First-principles data

Formula, Space group, Case, Method, V/N [Å^3/atom], experiment
In2O3, Pbca, +1.5% biaxial strain in the (001) plane, PET-MAD-S 1.6 (machine-learned potential), 12.7, unstrained In2O3 (R-3c): volume = 12.61 Å³/atom (diffraction)
TiN (titanium nitride), -, "(001) biaxial strain, ε = -2%", LDA, 8.8, unstrained TiN (Fm-3m): volume = 9.51 Å³/atom (diffraction)
Sr3As4, Fdd2, -, r²SCAN, 28.8, volume = 28.30 Å³/atom (diffraction)
Ti2CSi, R-3m, -, RPBE, 13.4, -
gamma′-TaCo3, -, -, GGA-PBE, 12.0, volume = 12.36 Å³/atom (diffraction)
ZrSe, P6_3/mmc, -, revPBE, 20.2, -
Gd2Co3Sn5, Ibam, -, PBE+U, 20.7, -
ordered AlP0.5As0.5, R3m, at p = 8 GPa, LDA, 19.7, -
Ga3AlPAs3, Amm2, -1.6% uniaxial strain along [010], GGA-PBE, 22.7, -
NiAgCuAl, F-43m, -, MS2, 13.0, -
Tl2Te5, I4/m, -, LAK, 40.2, -
anatase iridium oxide, -, -, r²SCAN, 12.3, IrO2 (P42/mnm): volume = 10.68 Å³/atom (diffraction)